DFT results

When MnPtTe [R3m] (-1.5% uniaxial strain parallel to [1-100]) is calculated with PBEsol+DMFT, the largest long-lived d-shell local moment in the paramagnetic state is 4.174 Bohr magnetons and the maximum equal-time d-shell moment is 4.234 Bohr magnetons.
When Cu2SiS4 [I-42m] (with the lattice vectors of Cu2SiSe4) is calculated with PBEsol+DMFT, the calculated band gap is 0.0 eV.
We ran PBEsol on LaCuO3 [Ama2] and found that its B0 is 125 GPa.
We ran HSE06 on In3GaBSb5 [R3m] (-3% uniaxial strain parallel to [0001]) and found that its DOS within ~0.2 eV of EF is 0.045 states/eV per atom.
We ran MACE-MPA-0 (machine-learned potential) on SrLaAgS2Se [Cmcm] (remark: without LO-TO splitting) and found that its highest-frequency Γ mode without LO–TO splitting is 247 1/cm.
We ran PET-OMAD-S (machine-learned potential) on AuSbAs [P2_13] and found that its minimum optical phonon frequency ω_min at the Γ point (imaginary modes negative) is 50.49 1/cm.
We ran HSEsol on D019 WCo3 [P6_3/mmc] ((0001) biaxial strain, ε = +2.4%) and found that its net magnetic moment μ is 0.6 μB per atom.
We ran r2SCAN+D3(BJ) on HfZrTi2S4Se4 [C2/m] (at 2 GPa) and found that its average volume per atom is 21 Å³ per atom.
We ran r²SCAN on V2MoO8 [Cmm2] (-1.5% uniaxial strain parallel to [100]) and found that its harmonic mean of the directional hole effective masses is 1.980 m₀, its strain energy is 2.107 meV/atom and its stress along the uniaxial loading direction (positive for tension) is -3.354 GPa.
We ran RPA@PBEsol on Pt2Ni [P-3m1] (remark: doubtful: it includes the strain energy of another functional's geometry) and found that its formation energy is -0.1 eV/atom.
We ran PBEsol on LaIr2AsSi [I4mm] and found that its elastic modulus C33 is 231.1 GPa, its elastic modulus C44 is 91.11 GPa, its Hill-averaged Poisson ratio is 0.253, its longitudinal acoustic velocity (polycrystalline average) is 4.912 km/s, its aggregate shear-wave velocity VS is 2.823 km/s and its elastic Debye temperature θD is 359.0 K.
We ran DSH on Ca2H3Br [P-3m1] (+1.6% [0001] uniaxial strain, lateral dimensions fixed) and found that its calculated minimum vertical band gap is 3.512 eV.
When Mn3Si [Pm-3n] (at 4 GPa) is calculated with PBEsol, the net magnetic moment μ is 0.4 μB per atom.
When Rb3ScF6 [Fm-3m] is calculated with LDA, the formation energy is -3.5 eV/atom.
When W2MoAl7Co [Cm] is calculated with AM05, the DOS within ~0.4 eV of EF is 0.579 states/eV per atom.
Experimentally, C12H16Cl2CuN4O8 (P-1) has a volume of 9.97 Å³/atom (293 K, diffraction). When C12H16Cl2CuN4O8 [P-1] is calculated with SCAN+rVV10, the average volume per atom is 9 Å³ per atom.